First-principles data

Compound & Space group & Case & Method & Remark & Highest zone-center phonon [cm-1] & measured \\
\hline
Co2Fe8PdPt & #12 & - & r2SCAN meta-GGA & without LO-TO splitting & 303 & - \\
ClInSb2Se4 & #12 & - & DFT (PBEsol) & without LO-TO splitting & 196 & - \\
Cu4IrTa & #216 & - & optB88-vdW & without LO-TO splitting & 402 & - \\
Pb2Hg2SSe3 & P3m1 & - & DFT (PBEsol) & without LO-TO splitting & 184 & - \\
Cu2Ru & #63 & - & DFT (PBEsol) & without LO-TO splitting & 257 & - \\
Co2Ge2Pd & #127 & - & MACE-MPA-0 (machine-learned potential) & without LO-TO splitting & 241 & - \\
Sc3As2Te & P-3m1 & - & DFT (PBEsol) & without LO-TO splitting & 261 & - \\
PtGe7SeTe7 & Cm & - & PET-OMat-S (machine-learned potential) & without LO-TO splitting & 179 & - \\
Ge4Ni3Sr2Zn & #115 & - & SevenNet-l3i5 (machine-learned potential) & without LO-TO splitting & 217 & - \\
AgCuPbY & #216 & - & vdW-DF3-opt1 & without LO-TO splitting & 152 & - \\
Au2CeP2 & #139 & - & PET-OMat-S (machine-learned potential) & without LO-TO splitting & 296 & - \\
InGa3Al2N6 & C222 & - & DFT (PBEsol) & without LO-TO splitting & 710 & - \\
AlZr4 & #139 & - & PET-OMat-S (machine-learned potential) & without LO-TO splitting & 270 & - \\
Au2MoO4 & #227 & - & SevenNet-l3i5 (machine-learned potential) & without LO-TO splitting & 797 & - \\
IrK4S4 & #12 & - & DFT (PBEsol) & not the ground state; without LO-TO splitting & 380 & - \\
Ag2Ni7 & #189 & - & MACE-MPA-0 (machine-learned potential) & without LO-TO splitting & 271 & - \\
CdS5SeZn5 & #156 & - & PET-OMAD-S (machine-learned potential) & without LO-TO splitting & 345 & - \\
AgAuIr8 & #10 & - & DFT (PBEsol) & without LO-TO splitting & 231 & - \\
NbMoC2 & P-6m2 & - & HSEsol & without LO-TO splitting & 748 & - \\
disodium hexachloropalladate & #148 & - & vdW-DF-cx & without LO-TO splitting & 335 & - \\
VSnS4 & I-4 & - & PET-OMat-S (machine-learned potential) & without LO-TO splitting & 437 & - \\
HgLiPtV & #216 & - & optB88-vdW & without LO-TO splitting & 356 & - \\
chromium disilicide & #70 & - & SevenNet-0 (machine-learned potential) & without LO-TO splitting & 334 & CrSi2 (P6422): highest zone-centre phonon 456 cm⁻¹ (single crystal, 295 K, circularly polarised Raman) \\
LaPdIn4Ga2 & P4/mmm & - & SevenNet-0 (machine-learned potential) & without LO-TO splitting & 242 & - \\
AsGaInN & #25 & - & PET-OMAD-S (machine-learned potential) & without LO-TO splitting & 515 & - \\
AgAu3In3Sb2 & #119 & - & PET-OMAD-S (machine-learned potential) & without LO-TO splitting & 152 & - \\
Fe2Si3Ti & #65 & - & r2SCAN meta-GGA & without LO-TO splitting & 448 & - \\
GaHg2LiTe4 & #82 & - & r2SCAN meta-GGA & without LO-TO splitting & 333 & - \\
ScTi2NiO6 & R3 & - & SevenNet-0 (machine-learned potential) & without LO-TO splitting & 472 & - \\
Ga6O & #166 & - & DFT (PBEsol) & without LO-TO splitting & 572 & - \\
AuMgSb & #216 & -1% (001) biaxial strain & r2SCAN meta-GGA & without LO-TO splitting & 200 & - \\
IrNiSr & #74 & - & HSE06 hybrid DFT & without LO-TO splitting & 199 & - \\